First-principles data

DFT-HSE06 run on rhombohedral ScInO3 in #155, ε_[1-100] = +1%, uniaxial finished: calculated smallest valence-to-conduction band gap at the same k-point = 4.724 eV
SCAN run on L12 NiPt3, ε_biax = -3.6% in the (110) plane finished: magnetization M = 0.00 μB per atom
DFT-PBE run on Cu3PAs in P-6m2 finished: volume per atom = 17.9 A^3/atom
DFT (LDA) run on monoclinic Cu2InAlO4 in #12, ε_[010] = +1.6%, uniaxial finished: volume per atom = 11.6 A^3/atom
PET-MAD-S 1.6 (machine-learned potential) run on AlGa3O6 in Cm, +2% uniaxial strain along [001] finished: elastic strain energy = 3.341 meV/atom, axial stress under uniaxial loading (tensile positive) = 5.295 GPa
Tersoff (force field) run on wurtzite SiGe in P63mc, +1.2% biaxial strain in the (11-20) plane finished: volume per atom = 21.6 A^3/atom
MACE-MPA-0 (machine-learned potential) run on antifluorite potassium selenide finished: volume per atom = 38.6 A^3/atom [observed: volume 37.69 Å³/atom (diffraction)]
PET-OMAD-S+D3(BJ) (machine-learned potential) run on orthorhombic Al4P3As in #38 finished: Debye temperature ΘD from the average sound velocity = 460.5 K
DFT-PBEsol run on monoclinic SnHfSiO6 in #3, +2% (001) biaxial strain, out-of-plane dimension fixed finished: elastic strain energy = 7.204 meV/atom, ⟨σ∥⟩ (tension positive) = 2.859 GPa
DFT-PBE run on orthorhombic AlPb2TaO6 in #25 (remark: doubtful) finished: average electron effective mass = 0.45 m_e
PBE+D3(BJ) run on triclinic PtSSe in #2, P-1-type order, 62% pairs of dissimilar atoms finished: volume per atom = 18.6 A^3/atom
DFT-PBEsol run on NiAs-type AlP in P63/mmc, +0.5% biaxial strain in the (0001) plane finished: volume per atom = 16.0 A^3/atom
DFT-PBE run on α-quartz silicon dioxide in #154, ε_biax = +2.4% in the (0001) plane finished: volume per atom = 14.0 A^3/atom [observed: unstrained SiO2 (P3221): volume 12.55 Å³/atom (diffraction)]
DFT-r2SCAN run on tetragonal Pb2BiTaO6 in #123 (remark: doubtful) finished: DOS near EF (about ±0.2 eV) = 0.157 states/eV per atom
PBE+D3(BJ) run on TaSbCl in P3m1 (remark: doubtful) finished: DOS near EF (about ±0.2 eV) = 0.414 states/eV per atom
HSE06@PBE run on γ-triphosphorus pentanitride, at 6 GPa finished: calculated smallest valence-to-conduction band gap at the same k-point = 4.653 eV
DFT (LDA) run on hexagonal ZrNi2Sb in #194 finished: DOS near EF (about ±0.2 eV) = 0.740 states/eV per atom
HSE06@PBE run on tetragonal LaBiAl2O6 in #121 finished: calculated smallest valence-to-conduction band gap at the same k-point = 4.071 eV
DFT-PBE run on orthorhombic RDP in #43 finished: bulk modulus K = 21 GPa
DFT-r2SCAN run on rock salt tantalum monocarbide (remark: without LO-TO splitting) finished: top zone-centre optical mode = 539 cm-1
DFT-PBEsol run on cubic rubidium hexachlorostannate (Rb2SnCl6) in #225, at 1 GPa (remark: without LO-TO splitting) finished: top zone-centre optical mode = 308 cm-1 [observed: Rb2SnCl6 (Fm-3m): highest zone-centre phonon 318 cm⁻¹ (at room temperature, by Raman spectroscopy, on small crystals)]
PET-OMat-S (machine-learned potential) run on tetragonal BaSrSbCl in #123, in the BaSrAsCl lattice finished: C44 = 7.84 GPa, Hill-averaged Poisson ratio = 0.307
DFT-PBE run on rock-salt TiN in Fm-3m, +1% uniaxial strain along [001], other dimensions held finished: DOS near EF (about ±0.2 eV) = 0.402 states/eV per atom, mean Fermi velocity ⟨vF⟩ = 7.307 10⁵ m/s
GFN1-xTB (tight binding) run on orthorhombic GaB3P4 in #38, Imm2 ordering finished: volume per atom = 14.7 A^3/atom
rev-vdW-DF2 run on rhombohedral MoSn2Se6 in #148 finished: volume per atom = 24.4 A^3/atom
DFT-PBEsol run on Hf2Au in I4/mmm finished: basal-plane resistivity scaling figure of merit (ρ0λ) = 18.89 10⁻¹⁶ Ω m²
DFT-PBE run on tetragonal In2GaP3 in #119 finished: volume per atom = 24.5 A^3/atom
PBE+D3 run on trigonal CaMg2Sb2 in #164 finished: average electron effective mass = 0.27 m_e
DFT-r2SCAN run on HfZrN2 in Pmmn, -1% biaxial strain in the (001) plane finished: volume per atom = 11.6 A^3/atom
PBE0 run on trigonal stannic oxide (SnO2) in #154 finished: calculated smallest valence-to-conduction band gap at the same k-point = 4.142 eV [observed: SnO2 (P42/mnm): band gap 3.5 eV (approximate)]
DFT-PBE run on trigonal ScCu2GaO4 in #164 finished: E_f = -1.83 eV per atom
mBJ run on MgSiAs2O8 in Amm2, -1% uniaxial strain along [010] (remark: doubtful) finished: hole effective mass mh* harmonically averaged over directions = 3.617 m_e